| formula | space group | case | lab value | method | remark | volume per atom [A^3/atom] |
|---|---|---|---|---|---|---|
| MgHfNiPd | Cmm2 | - | - | HISS | - | 17 |
| Al5Co4Pt | P4/mmm | - | - | MACE-MPA-0 (machine-learned potential) | - | 12 |
| S2Se2Sn5Te | R3m | +2.4% (10-10) biaxial strain | - | PBEsol | - | 27 |
| Ba2O3Sr | Immm | - | - | PBEsol | - | 19 |
| body-centered cubic vanadium | - | - | volume 13.94 Å³/atom (diffraction) | r2SCAN | - | 13 |
| AlB4N5 | I-4m2 | - | - | r2SCAN+D3(BJ)-ATM | - | 7 |
| KRb3Te2 | P-4m2 | - | - | HSE06 | - | 51 |
| CsO2Sb | C2/c | - | - | PBEsol | - | 23 |
| Au3KNa2Sb2 | R-3m | - | - | PBEsol+D3 | - | 25 |
| InSc2Se | R3m | - | - | MACE-MPA-0 (machine-learned potential) | - | 23 |
| AlAs2Ga | P3m1 | +1.5% (0001) biaxial strain | - | PBEsol+D3(BJ) | - | 23 |
| BiIn2S6Sb | Pmn2_1 | +1.5% (100) biaxial strain | - | PBEsol | - | 24 |
| BaO6SeSrZn | F-43m | - | - | sX-LDA | - | 11 |
| TeSe2 | C2 | +0.8% uniaxial strain along [010] | - | optPBE-vdW | doubtful: it relaxed to a cell whose proportions differ from the given one's by over 8% | 30 |
| Cu3S2SeTaTe | Cm | - | - | TM | - | 22 |
| Ag2PdY3 | P4/mmm | - | - | PET-OMat-S (machine-learned potential) | - | 23 |
| S5SeSn2Zr | P3m1 | - | - | optB88-vdW | - | 24 |
| I3KRbTl | C2/c | - | - | SOGGA | - | 44 |
| CoCrNi3 | Cm | - | - | HSE12s | doubtful | 14 |
| AsIn3S3 | Cm | uniaxial [001] strain of +4.5% | - | AM05 | - | 29 |
| AgBa2Fe | R3m | - | - | r2SCAN | - | 40 |
| BiCuO2 | P6_3/mmc | - | - | HSE06 | - | 17 |
| Si6Ti2W | C222 | - | - | PET-OMAD-S (machine-learned potential) | - | 14 |
| LiVCoAl | F-43m | - | - | PBEsol | - | 12 |